Calculated properties

At the HSE06@PBE level, a Bi substitutional on Ca (Bi_Ca) in CaF2 (space group Pnma, #62) (1 in 8) shows a computed largest energy gap near the Fermi level of 4.782 eV, a computed energy of the lowest unoccupied state relative to the highest occupied state of 1.840 eV, a net magnetic moment of the simulation cell (spin only) of 1 μ_B and a highest spin magnetic moment among all atomic sites of 0.332 μ_B. When undoped CaF2 (fluorite, Fm-3m) is measured, the band gap is 12.0 eV.
At the HSE06 level, a neutral As-on-P antisite in Al2AsP (space group P-4m2) (32-atom cell) shows a computed largest energy gap near the Fermi level of 1.957 eV and a computed energy of the lowest unoccupied state relative to the highest occupied state of 1.957 eV.
According to GFN1-xTB (tight binding), SiC3 (space group R3m, #160) (under -0.75% of biaxial strain in the (0001) plane ({111} on the underlying cubic axes)) has a computed largest energy gap near the Fermi level of 1.942 eV and a computed energy of the lowest unoccupied state relative to the highest occupied state of 1.942 eV.
According to r2SCAN0, a neutral Si vacancy in Zr3Si3N8 (space group R3) (28-atom cell) (remark: doubtful) has a computed largest energy gap near the Fermi level of 2.428 eV.
At the PBEsol+D3(BJ) level, a neutral Li interstitial in InGa2AlO6 (space group R3) (40-atom cell) shows a computed largest energy gap near the Fermi level of 2.309 eV and a computed energy of the lowest unoccupied state relative to the highest occupied state of 0.000 eV.
At the PBE level, a S substitutional on As (S_As) in a sheet of Zn2AsBr (1 in 9) shows a computed largest energy gap near the Fermi level of 0.280 eV and a computed energy of the lowest unoccupied state relative to the highest occupied state of 0.000 eV.
According to PBE+D3, a Sb substitutional on Zn (Sb_Zn) in ZnCl2 (space group P42/nmc, #137) (1 in 8) has a computed largest energy gap near the Fermi level of 1.932 eV and a computed energy of the lowest unoccupied state relative to the highest occupied state of 0.712 eV.
According to PBE0@PBE, a neutral Se-site vacancy (V_Se) in β-InSe (under +1.5% of biaxial strain in the (0001) plane, 32-atom cell) has a computed largest energy gap near the Fermi level of 1.308 eV and a computed energy of the lowest unoccupied state relative to the highest occupied state of 1.308 eV. When undoped InSe (P63/mmc) is measured, the band gap is 1.28 eV.
At the HSE03 level, a Cl substitutional on S (Cl_S) (site 8 of 8) in ZnS (space group P3m1, #156) (12.5% Cl) shows a computed largest energy gap near the Fermi level of 1.253 eV and a computed energy of the lowest unoccupied state relative to the highest occupied state of 0.000 eV. As measured, undoped ZnS (β (cubic)) has a band gap of 3.6 eV (direct).
According to PBE0@PBE, a neutral O vacancy (site 3 of 4) in HfZrO4 (space group Pc) (24-atom cell) has a computed largest energy gap near the Fermi level of 3.257 eV and a computed energy of the lowest unoccupied state relative to the highest occupied state of 2.761 eV.
At the r²SCAN level, InGaAl2P4 (space group Cm) shows a computed largest energy gap near the Fermi level of 1.852 eV and a computed energy of the lowest unoccupied state relative to the highest occupied state of 1.852 eV.
At the HSE06@PBE level, β-HfNCl (under +1.6% of biaxial strain in the (0001) plane (on the ordered crystal's own axes)) shows a computed largest energy gap near the Fermi level of 3.362 eV and a computed energy of the lowest unoccupied state relative to the highest occupied state of 3.362 eV. As measured, unstrained HfNCl (β, R-3m) has a band gap of 3.5 eV (indirect, approximate).
At the PBEsol level, a Bi substitutional on Si (Bi_Si) in SnGe3Si2N8 (space group Imm2, #44) (1 in 4) shows a computed largest energy gap near the Fermi level of 0.549 eV and a computed energy of the lowest unoccupied state relative to the highest occupied state of 0.000 eV.
At the PBE level, a neutral Bi antisite on the Ga site (Bi_Ga) (site 1 of 2) in Ga2BiLaO6 (space group R3, #146) (30-atom cell) shows a computed largest energy gap near the Fermi level of 2.197 eV and a computed energy of the lowest unoccupied state relative to the highest occupied state of 2.197 eV.
At the PBEsol level, a neutral Sn-site vacancy (V_Sn) in SnZrBa2O6 (space group Fm-3m, #225) (40-atom cell) (remark: doubtful: the moment doesn't fit the electron count, so bands are partly filled on this k-mesh) shows a computed largest energy gap near the Fermi level of 3.596 eV and a computed energy of the lowest unoccupied state relative to the highest occupied state of 0.000 eV. Experimentally, undoped BaZr0.5Sn0.5O3 (alloy, Pm-3m) has a band gap of 4.2 eV (UV-vis diffuse reflectance at room temperature).
At the revTPSS level, a neutral Zr antisite on the Hf site (Zr_Hf) (site 1 of 2) in ZrHf3O8 (space group Pmm2, #25) (24-atom cell) shows a computed largest energy gap near the Fermi level of 4.442 eV and a computed energy of the lowest unoccupied state relative to the highest occupied state of 4.442 eV.
At the HSE06 level, Al5PAs2Sb2 (space group Cm) shows a computed largest energy gap near the Fermi level of 1.634 eV and a computed energy of the lowest unoccupied state relative to the highest occupied state of 1.634 eV.
According to HSE06@PBE, ZrSiC2 (space group R3m, #160) has a computed largest energy gap near the Fermi level of 1.921 eV and a computed energy of the lowest unoccupied state relative to the highest occupied state of 1.921 eV.
At the HSE06 level, 2H-WSe2 (space group P63/mmc) (under +0.5% of biaxial strain in the (0001) plane) shows a computed largest energy gap near the Fermi level of 1.544 eV and a computed energy of the lowest unoccupied state relative to the highest occupied state of 1.544 eV. When unstrained WSe2 (P63/mmc) is measured, the band gap is 1.2 eV (indirect).
At the HSE06@PBE level, a neutral S-site vacancy (V_S) (site 2 of 3) in a sheet of W4SeS7 (36-atom cell) shows a computed largest energy gap near the Fermi level of 1.943 eV and a computed energy of the lowest unoccupied state relative to the highest occupied state of 1.943 eV.
According to HSE06, Zr substituting for Hf in HfO2 (space group Pbca) (12.5% Zr) has a computed largest energy gap near the Fermi level of 5.501 eV and a computed energy of the lowest unoccupied state relative to the highest occupied state of 5.501 eV. In the lab, undoped HfO2 (phase not stated) shows a band gap of 5.65 eV (300 K).
At the HSE06 level, a two-dimensional (2D) nanosheet of H2MnO2 shows a computed largest energy gap near the Fermi level of 1.897 eV, a computed energy of the lowest unoccupied state relative to the highest occupied state of 1.897 eV and a highest spin magnetic moment among all atomic sites of 4.593 μ_B.
According to r2SCAN+D3(BJ)-ATM, a Ge substitutional on Sb (Ge_Sb) (site 2 of 2) in GaAl2InAs3Sb (space group P1, #1) (16.7% Ge) has a computed largest energy gap near the Fermi level of 0.704 eV and a computed energy of the lowest unoccupied state relative to the highest occupied state of 0.000 eV.
At the HSE06@PBE level, W4S5Se3 (space group Cm, #8) shows a computed largest energy gap near the Fermi level of 1.426 eV and a computed energy of the lowest unoccupied state relative to the highest occupied state of 1.426 eV.
According to HSE06, a neutral S antisite on the Se site (S_Se) in Cd2SSe (space group P3m1, #156) (36-atom cell) has a computed largest energy gap near the Fermi level of 1.885 eV and a computed energy of the lowest unoccupied state relative to the highest occupied state of 1.885 eV.
According to LDA, AlGa5N6 (space group P31m, #157) has a computed largest energy gap near the Fermi level of 2.445 eV and a computed energy of the lowest unoccupied state relative to the highest occupied state of 2.445 eV.
At the HSE06@PBE level, Sn2Si5Ge7 (space group Imm2, #44) shows a computed largest energy gap near the Fermi level of 0.764 eV and a computed energy of the lowest unoccupied state relative to the highest occupied state of 0.764 eV.
At the r2SCAN+D3(BJ) level, GaIn3TeSe3 (space group P3m1, #156) shows a computed largest energy gap near the Fermi level of 0.505 eV and a computed energy of the lowest unoccupied state relative to the highest occupied state of 0.505 eV.
At the r²SCAN level, hexagonal WO3 (space group P6/mmm) shows a computed largest energy gap near the Fermi level of 0.947 eV and a computed energy of the lowest unoccupied state relative to the highest occupied state of 0.947 eV. When WO3 (P6/mmm) is measured, the band gap is 2.81 eV (nanostructure, UV-vis diffuse reflectance).
At the r2SCAN+D3(BJ) level, a Ge substitutional on Sb (Ge_Sb) in Ga3AlSb4 (space group P-43m, #215) (25% Ge) shows a computed largest energy gap near the Fermi level of 0.727 eV and a computed energy of the lowest unoccupied state relative to the highest occupied state of 0.000 eV.
According to HSE06, GeSi2O6 (space group C2) has a computed largest energy gap near the Fermi level of 6.514 eV and a computed energy of the lowest unoccupied state relative to the highest occupied state of 6.514 eV.
According to HSE06@PBE, a C substitutional on N (C_N) (site 2 of 8) in SnGe2Si3N8 (space group Pm, #6) (6.25% C) (remark: doubtful) has a computed largest energy gap near the Fermi level of 2.032 eV.